Simulation summary

Formula	Symmetry	Method	Calculated band gap [eV]	experiment
Mg2CdO3	P-3m1	DD-RSH-CAM with spin-orbit coupling	5.04	-
MoTeSe	P-3m1	HSE06	0.96	-
Zr2Ni6Cu	C2/m	r2SCAN	0.00	-
AuInTe2	C2/c	DD-RSH-CAM with spin-orbit coupling	1.37	-
zinc-blende BeSe	F-43m	HSE06	3.49	band gap = 4.0 eV
BiScO4	I41md	HSE06	1.36	-
Ag2Ga2SeS3	C2	HSE06	2.01	-
Cr4SiS8	F-43m	r2SCAN	1.08	-
Pb7Bi4Se13	C2/m	r2SCAN+rVV10	0.77	band gap = 0.23 eV (diffuse reflectance)
Ba(BF4)2	C2/m	r2SCAN+rVV10	9.21	-
Na4SnO4	P-1	HSE06	3.79	-
CaZn2(PO4)2	P-1	HSE06	5.89	-
BaTa2O6	Pbam	DD-r2SCANH with spin-orbit coupling	5.29	BaTa2O6 (orthorhombic): band gap = 4.1 eV
Tl2WO4	P-3m1	r2SCAN+rVV10	3.38	-
chalcopyrite CuGaTe2	I-42d	HSE06	1.39	band gap = 1.23 eV (chalcopyrite)
BaAu2S2	I41/amd	r2SCAN	1.92	band gap = 2.49 eV
CuPt-ordered GaAlAs2	R3m	HSE06	1.78	-
CuAl3As2Te2	P-4m2	HSE06	1.59	-
Sb4AsSe7	P-3m1	rev-vdW-DF2	0.00	-
spinel MgRh2O4	-	HSE06	3.14	-
NaTa3O8	P21/c	HSE06	5.19	-
MnP-type PdGe	-	r2SCAN	0.00	-
Cr6Re7	R-3m	r2SCAN	0.00	-
monoclinic InNbO4	-	r2SCANh	4.67	-
Ti3AsN2	P63/mmc	r2SCAN	0.00	-
CdZrN2	P3m1	HSE06	2.37	-
Li6Fe2O7	P-1	r2SCAN+U	1.43	-
Al2SiTe	I-42d	HSEsol	1.48	-
BaPdS2	Cmcm	HSE06	1.19	-
moganite (SiO2)	-	HSE06	7.90	SiO2 (amorphous, fused silica): band gap = 9.0 eV (298 K)
V4O7F5	P1	r2SCAN+U	1.21	-
AgZn2AlSe4	I-42m	DD-RSH-CAM with spin-orbit coupling	2.79	-